First-principles data

| Formula | Symmetry | Case | Functional | Remark | Computed band gap [eV] | measured |
|---|---|---|---|---|---|---|
| Tl2TeCl6 | Fm-3m, cubic | -2% uniaxial deformation along [001] | PBE0@PBE | - | 3.60 | - |
| Pb3ZrTi2O9 | Pm, monoclinic | +3% shear, axes [100] and [010] | DFT-PBEsol | - | 2.11 | - |
| ordered ScGa0.5Al0.5O3 | Cm, monoclinic | - | hybrid DFT (HSE06) | doubtful: the k-points may have missed a band edge, or a crossing of bands | 4.66 | - |
| ordered SnS0.5Se1.5 | - | free-standing 2D crystal | DFT-PBEsol | - | 0.78 | - |
| ordered BaZr0.5Ti0.5O3 | P4mm, tetragonal | (001) biaxial strain, ε = +3% | B3LYP | - | 4.15 | unstrained BaZr0.5Ti0.5O3 (alloy, Pm-3m): band gap 3.3 eV (diffuse reflectance) |
| KAgSnF6 | F-43m, cubic | - | PBE0@PBE | - | 4.51 | - |
| ordered In0.5Ga0.5S | P-6m2, hexagonal | -0.75% uniaxial deformation along [1-100] | HSE06@PBE | - | 1.87 | - |
| Cs2PbSnBr6 | Fm-3m, cubic | +1.6% strain along the [001] axis, no transverse cell relaxation | HSE06@PBE | - | 1.50 | - |
| ordered Mo0.5W0.5Te2 | - | free-standing 2D crystal | WC | - | 1.21 | - |
| Al2Rh | P4/mmm | +6.75% shear strain between [100] and [001] | RPBE | - | 0.00 | - |
| Pb5SnS4Se2 | C2/m, monoclinic | -3% uniaxial deformation along [010] | DFT (r2SCAN) | - | 0.24 | - |
| ordered W0.75Mo0.25Se0.5Te1.5 | Pm, monoclinic | (001) biaxial strain, ε = -4.5% | DFT (LDA) | - | 0.00 | - |
| Co3NiSi8 | Cmmm, orthorhombic | +1% uniaxial deformation along [010] | DFT (LDA) | - | 0.00 | - |
| CuPt-ordered Ga2PAs | R3m | +1.6% uniaxial strain along [0001] | DFT (LDA) | - | 0.43 | unstrained Ga2PAs (alloy, F-43m): band gap 2.0 eV (300 K) |
| SnWO5 | Pm | - | HSE06@PBE | - | 2.25 | - |
| beta-NaS | P63/mmc | -3% biaxial strain in the (11-20) plane | HSE06@PBE | - | 2.38 | - |
| Bi2S3 | - | free-standing 2D crystal | revPBE | - | 1.20 | - |
| ordered Si0.5Ge0.5O2 | P21, monoclinic | - | HSE06@PBE | - | 6.20 | - |
| ordered W0.5Mo0.5S2 | P-6m2, hexagonal | (0001) biaxial strain, ε = -3% | B3PW91 | - | 1.90 | unstrained W0.5Mo0.5S2 (alloy, P63/mmc): band gap 1.4 eV (photoluminescence at ambient conditions) |
| PbMgBr2I2 | Pmm2, orthorhombic | - | HSE06@PBE | - | 2.86 | - |
| PdP2 | C2/c, monoclinic | - | hybrid DFT (HSE06) | doubtful | 1.10 | band gap 0.65 eV |
| VSn2PtS8 | - | sheet, -0.8% biaxial strain in its plane | DFT-PBE | - | 0.00 | - |
| LuTaO4 | Cmmm, orthorhombic | - | hybrid DFT (HSE06) | - | 4.24 | - |
| orthorhombic NaBF4 | - | - | DFT-PBEsol | - | 7.76 | - |